Simulation summary

[rev-vdW-DF2] Al4 Au1 Ca1 Ge2 (space group R-3m), lead at the aluminum position (next to 1 Au and 3 Ge), 1 of 16 replaced: N(E) within ~0.4 eV of E_F = 0.200 states/eV per atom
[r2SCAN] LaTaGe (space group P4/nmm), (100) surface, 8.1 Å film: N(E) within ~0.2 eV of E_F = 0.719 states/eV per atom
[PBEsol] Mo3 Ta2 V1(101) (space group P4/mmm), 11.9 Å slab: surface energy σ = 3.38 J/m^2
[PBEsol] Ta8 Ti1 (space group I4/mmm): B_0 = 195 GPa
[MS0] Au1 Cu3(110) (space group Pmmm), 8.6 Å slab: N(E) within ~0.2 eV of E_F = 0.324 states/eV per atom
[N12] Al3 Ga1 Ir2 Mn4 Pt2 Rh4 (space group Fmm2): N(E) within ~0.4 eV of E_F = 0.389 states/eV per atom, degree of spin polarisation around E_F = 30.76 %, highest spin moment of any atom = 3.510 μ_B
[r2SCAN+D3(BJ)] SnPtO4 (space group C2/m): atomic volume = 12.1 Å^3/atom
[AK13] Ca2 Ni1 O6 W1 (space group P21/c): highest spin moment of any atom = 1.672 μ_B; vs observed: ordered moment 1.94 μB (for Ni, 10 K, neutron powder diffraction)
[r2SCAN] TiVRuSn (space group F-43m), (110) surface, 8.9 Å film: net magnetic moment μ = 0.75 μB per atom
[rev-vdW-DF2] Ac2SiBr2 (space group P-3m1) (remark: doubtful: it includes the strain energy of another functional's geometry): E_form = -1.54 eV atom⁻¹
[PBEsol] B1 CeN, neutral missing cerium atom, simulation box of 32 atoms: highest spin moment of any atom = 0.055 μ_B
[r2SCAN] Sc6 Sn1 Zn5(010) (space group Cmmm), 14.2 Å slab: N(E) within ~0.2 eV of E_F = 0.969 states/eV per atom